Simulation summary

Compound & Symmetry & System & Functional & Remark & Result & measured \\
\hline
SiGe & Pmma, no. 51 & Co substituting for Si, under -1.2% of biaxial strain in the (100) plane ({110} on the underlying cubic axes), 1 in 16 & DFT (PBEsol) & doubtful & total magnetization of the cell 0.409 μB; highest spin magnetic moment among all atomic sites 0.152 μB & - \\
FeCoNi2 & Pmmm, no. 47 & - & DFT (PBE) & - & electronic density of states near the Fermi level (within about 0.2 eV) 0.888 states/eV per atom; average Fermi velocity 2.850 10⁵ m/s; DOS spin polarization near EF -63.75 %; highest spin magnetic moment among all atomic sites 2.542 μB & - \\
CoAgAl2 & P4/mmm, no. 123 & - & DFT (PBEsol) & doubtful & average Fermi velocity 5.836 10⁵ m/s & - \\
Al7Ga2P3As6 & Cm, no. 8 & - & GFN1-xTB (tight binding) & - & bulk elastic modulus 68 GPa & - \\
TiCd & P4/nmm & (100) surface, 8.6 Å film & DFT (PBEsol) & - & surface energy 1.39 J/m² & - \\
MgCdSeS & Cm, no. 8 & - & DFT (r2SCAN) & - & volume per atom 25.7 A^3/atom & - \\
GeSiO4 & Cc, no. 9 & neutral Ge vacancy defect (site 1 of 2), 24-atom cell & optB86b-vdW & - & calculated largest eigenvalue gap in the neighborhood of the Fermi level 2.464 eV; calculated ε(lowest unoccupied) − ε(highest occupied) 0.487 eV & - \\
M'-type yttrium tantalate & - & - & DFT (PBE) & - & volume per atom 12.6 A^3/atom & volume = 12.25 Å³/atom (diffraction) \\
theta-alumina & C2/m, no. 12 & (100) face, 11.5 Å film & rigid-ion Morse (force field) & - & surface energy 1.72 J/m² & Al2O3 (phase not stated): mean surface energy = 0.905 J/m² (face) \\
YSc2In2N5 & I4mm, no. 107 & - & DFT (PBE) & - & calculated Eg (direct) 0.674 eV & - \\
WAlSb & Fmm2, no. 42 & - & PET-OMat-S (machine-learned potential) & - & volume per atom 17.4 A^3/atom & - \\
TaNbWC3 & Imm2 & (010) surface, 6.7 Å film & RPBE & - & calculated bandgap 0.00 eV & - \\
ScAl5N6 & R3, no. 146 & S substituting for N (site 4 of 4), 1 in 12 & vdW-DF2 & doubtful: it includes the strain energy of another functional's geometry & substitution energy 3.05 eV & - \\
NbB2 & Cmmm & - & LAK & - & electronic density of states near the Fermi level (within about 0.4 eV) 0.315 states/eV per atom & - \\
W4S5Se3 & P3m1, no. 156 & Ta substituting for W (site 4 of 4), 1 in 12 & PBE+D3(BJ) & - & unit cell dimension a 3.212 Å; unit-cell edge length c 24.62 Å; ⟨dNN⟩ (dopant site, 6-fold coordination) 2.498 Å; relative change in mean atomic volume 0.377 % & - \\
Sr3Zn6Sb5As & P31m, no. 157 & - & PW91 & - & formation energy -0.50 eV atom⁻¹ & - \\
ScTlSe2 & R-3m, no. 166 & (11-20) face, 7.8 Å film & HSEsol & - & calculated bandgap 1.82 eV & - \\
hcp ruthenium & P63/mmc, no. 194 & (11-20) face, 8.2 Å film & DFT (PBE) & - & average nearest-neighbour interatomic distance 2.609 Å; film thickness (nucleus to nucleus) 6.612 Å; closest atom–atom distance 2.602 Å & - \\
HfTi3N4 & Cmmm, no. 65 & - & DFT (r2SCAN) & - & electronic density of states near the Fermi level (within about 0.4 eV) 0.389 states/eV per atom & - \\
TiNbO4 & I-4m2, no. 119 & - & WC & - & electronic density of states near the Fermi level (within about 0.2 eV) 0.580 states/eV per atom; DOS spin polarization near EF 52.22 %; highest spin magnetic moment among all atomic sites 0.289 μB & - \\
In2AlAs3 & P3m1, no. 156 & Ge substituting for As (site 5 of 6), 1 in 24 & DFT (PBE) & doubtful: it includes the strain energy of another functional's geometry & substitution energy 1.12 eV & - \\
K2LiLaCl6 & Fm-3m, no. 225 & - & PET-OMat-S (machine-learned potential) & - & volume per atom 30.2 A^3/atom & - \\
W3Mo2N5 & P-6m2, no. 187 & neutral W vacancy defect (site 2 of 2), 40-atom cell, from the pure elements & DFT (PBEsol) & - & E_f -1.41 eV & - \\
Ni2Ge & P63/mmc & (10-10) surface, 6.9 Å film & DFT (PBEsol) & - & surface energy 1.88 J/m² & - \\
RhSn & P213, no. 198 & (001) face, 10.3 Å film & DFT (PBEsol) & - & WF 4.47 eV & - \\
perovskite NaSbO3 & Pnma & (100) surface, 5.5 Å film & DFT (r2SCAN) & - & CBM depth below vacuum 4.54 eV & - \\
AuInSn & R-3m, no. 166 & (11-20) face, 7.0 Å film & DFT (PBEsol) & doubtful & electronic density of states near the Fermi level (within about 0.2 eV) 0.441 states/eV per atom & - \\
Ni2InBi & Pmn21, no. 31 & (100) face, 6.0 Å film & optB88-vdW & - & electronic density of states near the Fermi level (within about 0.2 eV) 0.765 states/eV per atom & - \\
beta-germanium nitride & P63/m, no. 176 & Al substituting for Ge, 1 in 12 & DFT (PBE) & - & substitution energy -1.35 eV & - \\
chalcopyrite copper gallium diselenide & - & Pb substituting for Ga, 1 in 8 & DFT (LDA) & - & calculated ε(lowest unoccupied) − ε(highest occupied) 0.000 eV & - \\
potassium tetrafluoroiodate & Fmmm, no. 69 & Te substituting for I, 1 in 4 & DFT (LDA) & - & substitution energy -0.44 eV & - \\
TiTaGe2Si2 & F222 & (110) surface, 6.3 Å film & DFT (r2SCAN) & - & WF 4.73 eV & - \\